Q: What does SCAN give for PbSe (space group Pm-3m)?
A: The cell volume per atom is 26.3 Å^3/atom.
As measured, PbSe (Fm-3m) has a volume of 28.67 Å³/atom (298 K, diffraction).

Q: What does mBEEF give for GdMnRuGe2 (space group I-4m2)?
A: The net magnetic moment μ is 0.85 μ_B/atom.

Q: What does DFT (PBEsol) give for Zr3Cr2Cu (space group Cmmm)?
A: The electronic density of states near the Fermi level (within about 0.2 eV) is 1.232 states/eV per atom, the spin polarisation near the Fermi level is -33.93 % and the largest local spin magnetic moment μ_spin is 1.280 μB.

Task: estimate the GFN1-xTB (tight binding) result for Ag7Cu (space group P4/mmm) (+2% biaxial (110) strain at constant perpendicular cell length).
Answer: E_strain 9.989 meV per atom and average in-plane normal stress (+ tensile, − compressive) 4.033 GPa